Computed values

According to HSE06, InB4N5 (I-4) has a volume of 7.3 Å³/atom. At the PET-MAD-S 1.6+D3(BJ) (machine-learned potential) level, C₁₄H₁₂F₄I₂N₂ (P2₁/c, #14) shows a volume of 11.8 Å³/atom. As measured, C14H12F4I2N2 (P21/c) has a volume of 12.43 Å³/atom (123 K, diffraction).